W$_{2}$Mo (Cmme), +2.4% biaxial strain in the (001) plane by EAM (force field) -> E$_{strain}$ 27.63 meV/atom, average in-plane stress (tensile positive) 11.12 GPa
PbSrZr$_{2}$O$_{6}$ (P4/mmm), on the lattice of PbSrTi2O6 by SCAN (remark: doubtful) -> hole effective mass (harmonic mean over directions) 0.673 m0
NdPt5 (P6/mmm), +1% uniaxial strain along [0001] by SevenNet-l3i5 (machine-learned potential) -> atomic volume 18.9 Å³ per atom; vs experimental value: unstrained NdPt5 (P6/mmm): volume = 18.12 Å³/atom (diffraction)
MgCdZn2S4 (P3m1), -3% uniaxial strain along [0001], other dimensions held by GLLB-SC -> electron effective mass m* 0.22 m0
Ga3AlP4 (Amm2), -1.5% biaxial strain in the (001) plane by DFT (PBEsol) -> calculated energy gap 1.31 eV
GeWO$_{5}$ (I4mm), at 2 GPa by DFT (PBE) (remark: doubtful) -> electron effective mass m* 1.12 m0
ordered In$_{0.5}$Ga$_{0.5}$AlO$_{3}$ (R3) by DFT-LDA -> electron effective mass m* 0.30 m0
ordered W$_{0.5}$Mo$_{0.5}$ (Cmme), -1.6% biaxial strain in the (001) plane by DFT (PBEsol) (remark: doubtful) -> E$_{strain}$ 13.04 meV/atom